DFT results

According to DFT (PBEsol), intermetallic ZrIr7 [Fm-3m] has a ν_H of 0.255, a polycrystalline P-wave velocity of 5.464 km/s, a polycrystalline transverse sound velocity of 3.132 km/s and a Debye characteristic temperature from elastic data of 423.6 K.
At the BEEF-vdW level, intermetallic MgZrNi4 [F-43m] shows a ν_H of 0.296, a polycrystalline P-wave velocity of 5.764 km/s, a polycrystalline transverse sound velocity of 3.101 km/s and a Debye characteristic temperature from elastic data of 431.0 K.
At the HSE03 level, zirconium antimonide (ZrSb) [P213] shows a ν_H of 0.256, a polycrystalline P-wave velocity of 5.078 km/s, a polycrystalline transverse sound velocity of 2.906 km/s and a Debye characteristic temperature from elastic data of 340.5 K.
At the r2SCAN+D3(BJ) level, alpha-CO [P213] shows a ν_H of 0.331.
At the DFT (PBEsol) level, intermetallic TiAl7 [Fm-3m] shows a ν_H of 0.329, a polycrystalline P-wave velocity of 6.852 km/s, a polycrystalline transverse sound velocity of 3.462 km/s and a Debye characteristic temperature from elastic data of 459.2 K.
According to DFT (r2SCAN), PbO [Fm-3m] (on the lattice of BaO) has a ν_H of 0.260, a polycrystalline P-wave velocity of 2.798 km/s, a polycrystalline transverse sound velocity of 1.594 km/s and a Debye characteristic temperature from elastic data of 190.4 K.
According to DFT (PBEsol), lead tin sulfide (PbSnS3) [Pm-3m] (at p = 12 GPa) has a ν_H of 0.325, a polycrystalline P-wave velocity of 5.170 km/s, a polycrystalline transverse sound velocity of 2.635 km/s and a Debye characteristic temperature from elastic data of 317.4 K.
According to DFT (PBEsol), magnesium tin chloride (MgSnCl6) [R-3] (remark: doubtful: two programs disagree under PBEsol) has a ν_H of 0.217.
According to DFT (PBEsol), Y3Fe2Au [P4/mmm] has a ν_H of 0.312, a polycrystalline P-wave velocity of 3.454 km/s, a polycrystalline transverse sound velocity of 1.805 km/s and a Debye characteristic temperature from elastic data of 220.1 K.
At the hybrid DFT (HSE06) level, intermetallic LiNbRhIn [F-43m] shows a ν_H of 0.294, a polycrystalline P-wave velocity of 5.468 km/s, a polycrystalline transverse sound velocity of 2.954 km/s and a Debye characteristic temperature from elastic data of 393.6 K.
At the vdW-DF-C09 level, lithium hafnium rhodium germanide (LiHfRhGe) [F-43m] shows a ν_H of 0.302, a polycrystalline P-wave velocity of 4.859 km/s, a polycrystalline transverse sound velocity of 2.587 km/s and a Debye characteristic temperature from elastic data of 350.6 K.
According to DFT (r2SCAN), intermetallic VFe [Imma] (remark: doubtful) has a ν_H of 0.256, a polycrystalline P-wave velocity of 6.197 km/s, a polycrystalline transverse sound velocity of 3.547 km/s and a Debye characteristic temperature from elastic data of 507.0 K.
According to optB88-vdW, lead aluminum niobium oxide (Pb2AlNbO6) [Fm-3m] has a ν_H of 0.276, a polycrystalline P-wave velocity of 5.895 km/s, a polycrystalline transverse sound velocity of 3.279 km/s and a Debye characteristic temperature from elastic data of 469.6 K.
According to hybrid DFT (HSE06), Rb2SeI6 [Fm-3m] has a ν_H of 0.288, a polycrystalline P-wave velocity of 1.899 km/s, a polycrystalline transverse sound velocity of 1.037 km/s and a Debye characteristic temperature from elastic data of 98.31 K.
According to rev-vdW-DF2, cubic GeTe [Fm-3m] (at p = 2 GPa) has a ν_H of 0.191. Measurements on GeTe (R3m) at ambient pressure find a Poisson's ratio of 0.27 (resonant ultrasound spectroscopy at room temperature).
At the DFT-LDA level, MgO [Fm-3m] shows a ν_H of 0.188, a polycrystalline P-wave velocity of 9.769 km/s, a polycrystalline transverse sound velocity of 6.053 km/s and a Debye characteristic temperature from elastic data of 954.4 K. As measured, it has a Poisson's ratio of 0.18 (295 K, Voigt-Reuss-Hill average of measured elastic constants), a longitudinal speed of sound of 9.65 km/s (295 K, Voigt-Reuss-Hill average of measured elastic constants), a transverse speed of sound of 5.9974 km/s and a Debye temperature of 950 K (from elastic constants, approximate value).
According to hybrid DFT (HSE06), magnesium copper nitride (Mg3CuN) [Pm-3m] has a ν_H of 0.235, a polycrystalline P-wave velocity of 6.666 km/s, a polycrystalline transverse sound velocity of 3.923 km/s and a Debye characteristic temperature from elastic data of 524.1 K.
At the DFT (PBEsol) level, intermetallic TaPt2 [Fd-3m] shows a ν_H of 0.298, a polycrystalline P-wave velocity of 4.844 km/s, a polycrystalline transverse sound velocity of 2.601 km/s and a Debye characteristic temperature from elastic data of 342.1 K.
According to DFT (PBEsol), cesium neptunium chloride (Cs2NpCl6) [Fm-3m] has a ν_H of 0.298, a polycrystalline P-wave velocity of 2.017 km/s, a polycrystalline transverse sound velocity of 1.082 km/s and a Debye characteristic temperature from elastic data of 113.0 K.
At the DFT (r2SCAN) level, GaSb [F-43m] (on the lattice of InSb) (remark: doubtful) shows a ν_H of 0.015. Experimentally, unstrained GaSb (sphalerite, F-43m) has a Poisson's ratio of 0.3.
According to GFN1-xTB (tight binding), γ-CuBr [F-43m] has a ν_H of 0.393, a polycrystalline P-wave velocity of 3.704 km/s, a polycrystalline transverse sound velocity of 1.553 km/s and a Debye characteristic temperature from elastic data of 180.0 K. When it is measured, the longitudinal speed of sound is 3.33 km/s (single crystal, low temperature, resonant Brillouin scattering) and the Debye temperature is 207 K (300 K).
According to DFT (r2SCAN), rock-salt ZrC [Fm-3m] has a ν_H of 0.201, a polycrystalline P-wave velocity of 8.389 km/s, a polycrystalline transverse sound velocity of 5.134 km/s and a Debye characteristic temperature from elastic data of 716.1 K. Measurements on it find a Poisson's ratio of 0.2, a longitudinal speed of sound of 8.24 km/s (298 K) and a Debye temperature of 649 K (calorimetric, per gram-atom basis, average or preferred value, low-temperature heat capacity).
At the DFT-LDA level, intermetallic TiPtPb [F-43m] shows a ν_H of 0.352, a polycrystalline P-wave velocity of 4.106 km/s, a polycrystalline transverse sound velocity of 1.964 km/s and a Debye characteristic temperature from elastic data of 242.8 K.
According to DFT (PBEsol), elpasolite Cs2NaInBr6 has a ν_H of 0.279, a polycrystalline P-wave velocity of 2.692 km/s, a polycrystalline transverse sound velocity of 1.490 km/s and a Debye characteristic temperature from elastic data of 152.6 K.
According to DFT (PBEsol), calcium bismuth oxide (Ca6Bi2O) [Fm-3m] has a ν_H of 0.274, a polycrystalline P-wave velocity of 3.678 km/s, a polycrystalline transverse sound velocity of 2.053 km/s and a Debye characteristic temperature from elastic data of 227.7 K.
According to hybrid DFT (HSE06), lithium scandium nickel silicide (LiScNiSi) [F-43m] has a ν_H of 0.214, a polycrystalline P-wave velocity of 7.215 km/s, a polycrystalline transverse sound velocity of 4.350 km/s and a Debye characteristic temperature from elastic data of 607.8 K.
According to DFT (PBEsol), NbW2 [Fd-3m] has a ν_H of 0.364, a polycrystalline P-wave velocity of 4.965 km/s, a polycrystalline transverse sound velocity of 2.294 km/s and a Debye characteristic temperature from elastic data of 298.3 K.
According to DFT (PBEsol), cesium tin fluoride (Cs2SnF6) [Fm-3m] has a ν_H of 0.324, a polycrystalline P-wave velocity of 2.232 km/s, a polycrystalline transverse sound velocity of 1.139 km/s and a Debye characteristic temperature from elastic data of 137.2 K.
According to DFT (r2SCAN), iron arsenide (Fe3As) [Pm-3n] has a ν_H of 0.293, a polycrystalline P-wave velocity of 5.308 km/s, a polycrystalline transverse sound velocity of 2.871 km/s and a Debye characteristic temperature from elastic data of 412.4 K.
At the rVV10 level, ordered In0.5Al1.5S0.5Te2.5 [Cm] (at the lattice parameters of InSb3STe5) shows a ν_H of 0.263.
According to DFT (r2SCAN), WMg6 [Fm-3m] has a ν_H of 0.283, a polycrystalline P-wave velocity of 5.145 km/s, a polycrystalline transverse sound velocity of 2.831 km/s and a Debye characteristic temperature from elastic data of 336.1 K.
At the DFT (PBEsol) level, rock-salt BaS [Fm-3m] shows a ν_H of 0.260, a polycrystalline P-wave velocity of 4.309 km/s, a polycrystalline transverse sound velocity of 2.454 km/s and a Debye characteristic temperature from elastic data of 255.7 K.